Simulation summary

Within r2SCAN, CaLuAlO4 (space group C2/m, #12) is found to have a volume of 11.0 Å³/atom.
Within r2SCAN, Re8Cu3Al8 (space group I4/mmm, #139) (NM calculation) is found to have a volume of 14.3 Å³/atom.
AgCuZnF6 (space group R-3, #148) was studied in r2SCAN, where its volume equals 12.8 Å³/atom.
RbLaF4 (space group P4/mmm, #123) was studied in PBEsol, where its volume equals 17.9 Å³/atom. Experimentally, RbLaF4 (Pnma) has a volume of 16.84 Å³/atom (295 K, diffraction).
V2B2N (space group R-3m) was studied in PBE, where its volume equals 8.3 Å³/atom.
Within r2SCAN+rVV10, cesium chromium trichloride (space group P21/c, #14) is found to have a volume of 28.1 Å³/atom. As measured, CsCrCl3 (P63mc) has a volume of 28.38 Å³/atom (diffraction).
titanium monoxide (space group P-62m, #189) was studied in PBE, where its volume equals 10.4 Å³/atom. In experiments on TiO (Fm-3m), the volume is 9.11 Å³/atom (diffraction).
Within r2SCAN, Cr2MnN (space group C2221, #20) (NM calculation) is found to have a volume of 9.8 Å³/atom.
Within r2SCAN, Ba2IrH5 (space group Cc) is found to have a volume of 16.4 Å³/atom.
Within PBE, half-Heusler HfRhSb (space group F-43m, #216) is found to have a volume of 20.9 Å³/atom.
Within HSE06, CsPaO3 (space group Pm-3m) is found to have a volume of 17.2 Å³/atom.
Within r2SCAN, rutile tantalum dioxide is found to have a volume of 11.7 Å³/atom. As measured, TaO2 (I41/a) has a volume of 11.31 Å³/atom (diffraction).